DFT results

tetragonal LiAlSe2 (I4/mcm, no. 140) was studied in mTASK, where its calculated Eg (direct) equals 4.633 eV. In the lab, LiAlSe2 (Pna21) shows a band gap of 3.6 eV (powder, optical band gap).
tetragonal Ba2ScAuO4 (P4/mmm, no. 123) was studied in r2SCAN meta-GGA, where its static k value equals 18.9.
trigonal SrMgO2 (P3_121, no. 152) was studied in DFT (PBEsol), where its static k value equals 12.8.
Within DFT (PBEsol), orthorhombic BaMnSnSb (Cmcm, no. 63) is found to have a mean atomic volume of 27.4 A^3/atom.